Simulation summary

* ordered Si₂.₅Ge₁.₅C (Cm), neutral Vac(Ge) center (site 2 of 3), 30-atom host supercell, chemical potentials taken from the elemental phases: r²SCAN+SOC (remark: doubtful: it includes the strain energy of another functional's geometry) ΔE_f 2.2 eV
* GaTaTe₄ (P2/m), isolated sheet, 1 monolayer: PBE+D3(BJ) cleaving energy 0.5 J m⁻²
* AlClO (Pmmn), isolated sheet, 2L: r²SCAN+D3(BJ) ionization potential (IP) 8.2 eV
* ordered Hf₀.₅Zr₀.₅Se₂ (P-3m1), Br(Se) center (next to 3 Zr), 25% Br doping, +1.5% biaxial strain in the (0001) plane: rev-vdW-DF2 length of lattice vector a 3.784 Å, cell length c 12.45 Å, average distance from the dopant site to its 3 nearest neighbors 2.815 Å, relative change in volume per atom 1.571 %
* ordered Mg₀.₈Zn₀.₂O (R-3m), Al(Zn) center, sublattice concentration 1/4: revPBE+D3(BJ) (remark: doubtful: it includes the strain energy of another functional's geometry) substitution energy E_sub -0.9 eV
* ordered In₀.₅Ga₀.₅S (P3m1), isolated sheet, 1 monolayer: PBE+D3(BJ) formation energy -0.6 eV/atom
* CdHgSe2 (R3m), neutral Cd-on-Hg antisite, 28-atom cell: PBE average outward relaxation of the first-neighbor shell around the defect -0.021 Å, greatest distance moved by any host atom 0.022 Å
* OPb (P4/nmm), isolated sheet, 1 monolayer: LDA EA 2.3 eV
* HfIr₃ (Pm-3m), neutral Oᵢ center, 32-site supercell, μ_Hf at the Hf-rich limit: PBEsol ΔE_f 0.5 eV
* Sn2Si3Ge5 (C2): GFN1-xTB (tight binding) V/N 25 Å³/atom
* PdNiGeSi (Pmn21), (010) surface, 5.7 Å film: PBE surface energy σ 1.2 J m⁻²
* brucite-type CdH₂O₂: LDA V/N 9 Å³/atom [experiment: CdH2O2 (Cm): volume 9.85 Å³/atom (diffraction)]
* 1T-CNb₂S₂, isolated sheet, 3L: rSCAN WF 5.9 eV
* HfNi₂Sn₂Ti (Pmn2₁), In(Sn) center (next to 4 Hf, 4 Ni and 2 Ti), sublattice concentration 1/8: r²SCAN+SOC (remark: doubtful: it includes the strain energy of another functional's geometry) substitution energy E_sub 1.1 eV
* HfNbNO3 (P21), (100) surface, 9.9 Å film: PET-OMat-S (machine-learned potential) surface energy σ 1.2 J m⁻²
* BaS₂Sn, (010)-oriented film, about 12 Å thick, with lead in place of the outermost barium: PBEsol EA 3.3 eV
* S₆Ti₂Zr (P-3m1), vanadium on the Zr site, sublattice concentration 1/4: PBE+D3(BJ) length of lattice vector a 3.419 Å, cell length c 16.61 Å, average distance from the dopant site to its 6 nearest neighbors 2.388 Å, relative change in volume per atom -2.867 %
* Mg2SnSiN4 (I-4), neutral Mg vacancy (site 1 of 2), 32-atom cell: PBE M_tot per cell 2 Bohr magnetons, maximum local spin moment 0.460 Bohr magnetons
* wurtzite GeC (P63mc), (10-10) surface, 16.9 Å film, hydrogen-capped: HSE06@PBE calculated band gap 3.3 eV
* O₆SbSn₂Tl (Amm2), (010) slab, 5.8 Å thick film: PET-OMat-S (machine-learned potential) surface energy σ 0.3 J m⁻²
* ordered CdS₀.₈Te₀.₂ (R3m), (11-20) slab, 8.4 Å thick film: LDA (remark: doubtful: it includes the strain energy of another functional's geometry) surface energy σ 0.4 J m⁻²
* β-Ge3N4 (P63/m), C substituting for N (site 1 of 2), 1 in 16: PBE M_tot per cell 1 Bohr magnetons, maximum local spin moment 0.443 Bohr magnetons
* FeLaSi (P4/nmm), (100) slab, 6.1 Å thick film: PBEsol (remark: doubtful) average distance from each atom to its closest neighbor 2.430 Å, vertical distance between the film's topmost and bottommost nuclei 4.503 Å, shortest interatomic distance d_min 2.248 Å
* As₅Ga₂In₄P (P3m1), S(As) center (site 2 of 5), sublattice concentration 1/15: PBE calculated highest occupied to lowest unoccupied eigenvalue gap 0.000 eV
* stishovite (O₂Si), (001) slab, 5.4 Å thick film: r²SCAN+D3(BJ)-ATM surface energy σ 1.2 J m⁻² [experiment: O2Si (phase not stated): mean surface energy 0.307 J/m² (silica)]
* ordered ZnS₀.₅Se₀.₅ (P3m1), (11-20) slab, 7.8 Å thick film: LDA EA 3.7 eV
* Ag₂NaS₄Sb (I-42m), (100) slab, 6.1 Å thick film: PBE+D3(BJ) EA 3.8 eV
* GaSn, (100)-oriented film, about 11 Å thick, with germanium in place of the outermost tin: PBE average distance from each atom to its closest neighbor 2.772 Å, separation of the outermost nuclei along the surface normal 7.948 Å, nearest-neighbour distance from a substitution site to the rest of the slab 2.691 Å
* Cu (Fm-3m), (110) surface, 8.9 Å film: PBEsol DOS near E_F (about ±0.2 eV) 0.288 states/eV per atom
* Lu₃N₅Sc₂ (R-3m): PBE length of lattice vector a 3.298 Å, cell length c 40.34 Å
* AuCrS₂ (R-3m): PBE maximum local spin moment 2.871 Bohr magnetons
* Br₂Pb (Pnma), isolated sheet, 3L: rev-vdW-DF2 (remark: doubtful) harmonic average of the effective mass of holes over crystal directions 1.204 m_e